Simulation summary

* H2CoO2 (P-3m1), -1.6% (0001) biaxial strain: r²SCAN+rVV10 lattice constant a 3.070 Å, c 4.577 Å, density ρ 4.131 g/cc, average nearest-neighbor distance 1.189 Å, distance from oxygen to the closest atom in its first coordination shell 0.968 Å, longest center-to-vertex distance in the O coordination polyhedron 0.968 Å; vs lab value: unstrained H2CoO2 (P-3m1): a = 3.178, c = 4.642 Å (293 K, neutron powder diffraction); unstrained H2CoO2 (β, C6 type, P-3m1): density 3.81 g/cm³
* GeSi2 (P3m1), -2.4% (11-20) biaxial strain: DFT-PBEsol lattice constant a 3.837 Å, c 9.297 Å, density ρ 3.542 g/cc, average nearest-neighbor distance 2.335 Å, distance from silicon to the closest atom in its first coordination shell 2.312 Å, longest center-to-vertex distance in the Si coordination polyhedron 2.375 Å
* Pb6W2O10Br3Cl (Amm2), -1% [001] uniaxial strain: DFT-PBE lattice constant a 11.38 Å, b lattice parameter 5.744 Å, c 13.44 Å, density ρ 7.738 g/cc, average nearest-neighbor distance 2.276 Å, distance from tungsten to the closest atom in its first coordination shell 1.734 Å
* GeSi3 (P-4m2): DFT-PBE lattice constant a 3.920 Å, c 5.537 Å, density ρ 3.061 g/cc, average nearest-neighbor distance 2.390 Å, distance from germanium to the closest atom in its first coordination shell 2.420 Å, longest center-to-vertex distance in the Ge coordination polyhedron 2.420 Å
* CaPbZr2O6 (Amm2), at 4 GPa: DFT-PBEsol lattice constant a 4.081 Å, b lattice parameter 8.026 Å, c 8.142 Å, density ρ 6.547 g/cc, average nearest-neighbor distance 2.114 Å, distance from zirconium to the closest atom in its first coordination shell 1.999 Å
* YPd3N2I2 (Cc): DFT-PBE lattice constant a 11.10 Å, b lattice parameter 11.55 Å, c 5.927 Å, density ρ 6.155 g/cc, average nearest-neighbor distance 2.208 Å, angle β between the conventional lattice vectors a and c 101.6 deg
* CuAu-ordered InGaSb2: DFT (LDA) lattice constant a 4.411 Å, c 6.238 Å, density ρ 5.858 g/cc, average nearest-neighbor distance 2.672 Å, distance from gallium to the closest atom in its first coordination shell 2.643 Å, longest center-to-vertex distance in the Ga coordination polyhedron 2.643 Å
* Cd2MnOF4 (Cmcm): PBE+U lattice constant a 4.347 Å, b lattice parameter 11.32 Å, c 10.84 Å
* Li16Ta2N8O (R-3): DFT-PBEsol lattice constant a 5.935 Å, c 25.26 Å, density ρ 3.885 g/cc, average nearest-neighbor distance 1.997 Å
* Ba2ZrTiO6 (Fm-3m), relaxed from Fm-3m: DFT-PBEsol lattice constant a 8.166 Å, density ρ 6.217 g/cc, average nearest-neighbor distance 2.176 Å, minimum distance from Ti to any other atom 1.983 Å
* GeSi3O8 (Pmmm), -1.5% [001] uniaxial strain: DFT-PBEsol lattice constant a 2.746 Å, b lattice parameter 5.996 Å, c 5.942 Å, density ρ 4.836 g/cc, average nearest-neighbor distance 1.786 Å, distance from germanium to the closest atom in its first coordination shell 1.843 Å
* AlB3N4 (P-6m2), at a pressure of 0.5 GPa: PBE+D3(BJ) lattice constant a 2.708 Å, density ρ 2.287 g/cc, average nearest-neighbor distance 1.564 Å, distance from aluminum to the closest atom in its first coordination shell 1.564 Å, longest center-to-vertex distance in the Al coordination polyhedron 1.564 Å, ΔV/V0 -1.700 %
* δ′-Ti2N, +1% (001) biaxial strain: DFT-PBEsol lattice constant a 4.149 Å, c 8.724 Å, density ρ 4.854 g/cc, average nearest-neighbor distance 2.024 Å, distance from titanium to the closest atom in its first coordination shell 2.024 Å, longest center-to-vertex distance in the Ti coordination polyhedron 2.080 Å; vs lab value: unstrained Ti2N (P42/mnm): density 4.91 g/cm³ (X-ray density); unstrained Ti2N (δ', I41/amd): a = 4.144, c = 8.787 Å
* GaScN2 (P3m1): DFT-PBEsol lattice constant a 3.095 Å, c 14.86 Å, density ρ 5.764 g/cc, average nearest-neighbor distance 2.163 Å
* VNbS4 (Cmmm): DFT-PBE lattice constant a 8.305 Å, b lattice parameter 8.380 Å, c 3.315 Å, density ρ 3.917 g/cc, average nearest-neighbor distance 2.377 Å, distance from niobium to the closest atom in its first coordination shell 2.420 Å
* goethite (HFeO2) (Pnma), +1.5% (001) biaxial strain: DFT-PBE (remark: not the ground state) lattice constant a 10.08 Å, b lattice parameter 3.053 Å, c 4.622 Å, density ρ 4.148 g/cc, average nearest-neighbor distance 1.424 Å, distance from oxygen to the closest atom in its first coordination shell 1.004 Å; vs lab value: HFeO2 (Pnma): a = 9.913, b = 3.013, c = 4.58 Å (298 K, diffraction, on the paper's own axes); unstrained HFeO2 (goethite, Pnma): density 4.37 g/cm³ (mineral specific gravity)
* TaSbV2O10 (P4), +1.6% biaxial strain in the (001) plane: DFT-PBEsol lattice constant a 6.841 Å, c 3.906 Å, density ρ 5.130 g/cc, average nearest-neighbor distance 1.767 Å, distance from oxygen to the closest atom in its first coordination shell 1.711 Å, longest center-to-vertex distance in the O coordination polyhedron 2.053 Å
* rhombohedral Sb (R-3m), at a pressure of 2 GPa: DFT-PBE lattice constant a 4.335 Å, c 11.11 Å, density ρ 6.707 g/cc, average nearest-neighbor distance 2.940 Å, distance from antimony to the closest atom in its first coordination shell 2.940 Å, longest center-to-vertex distance in the Sb coordination polyhedron 2.940 Å; vs lab value: Sb (A7, R-3m) at ambient pressure: a = 4.307, c = 11.273 Å (299 K); Sb (R-3m) at ambient pressure: density 6.62 g/cm³ (as-cast)
* MgHfTi2 (Pmm2), at a pressure of 8 GPa: DFT-PBEsol lattice constant a 2.871 Å, b lattice parameter 4.715 Å, c 5.157 Å, density ρ 7.102 g/cc, average nearest-neighbor distance 2.871 Å, mean bond length between the Ti site and its 12 nearest neighbours 2.912 Å
* CoAg (P-6m2): DFT-PBEsol lattice constant a 2.669 Å, c 4.470 Å, density ρ 10.05 g/cc, average nearest-neighbor distance 2.669 Å, distance from silver to the closest atom in its first coordination shell 2.669 Å, longest center-to-vertex distance in the Ag coordination polyhedron 2.715 Å
* PbCd5Se6 (P3m1), -1.2% (0001) biaxial strain: DFT-PBE lattice constant a 4.357 Å, c 22.61 Å, density ρ 5.552 g/cc, average nearest-neighbor distance 2.693 Å, distance from lead to the closest atom in its first coordination shell 2.903 Å, longest center-to-vertex distance in the Pb coordination polyhedron 3.133 Å
* Fe3CoB4 (Imm2): DFT-PBE lattice constant a 2.924 Å, b lattice parameter 2.943 Å, c 14.85 Å, density ρ 7.011 g/cc, average nearest-neighbor distance 1.962 Å, distance from boron to the closest atom in its first coordination shell 1.800 Å
* MoN (P6_3/mmc): DFT-PBEsol lattice constant a 2.834 Å, c 11.30 Å, density ρ 9.290 g/cc, average nearest-neighbor distance 2.147 Å, distance from molybdenum to the closest atom in its first coordination shell 2.133 Å, longest center-to-vertex distance in the Mo coordination polyhedron 2.191 Å; vs lab value: MoN (phase not stated): density 9180 kg/m³, or 9.18 g/cm³
* CSiO4 (I4_1md), -2.4% [110] uniaxial strain: DFT-r2SCAN lattice constant a 5.448 Å, c 7.617 Å, density ρ 3.060 g/cc, average nearest-neighbor distance 1.409 Å, distance from carbon to the closest atom in its first coordination shell 1.160 Å, longest center-to-vertex distance in the C coordination polyhedron 1.160 Å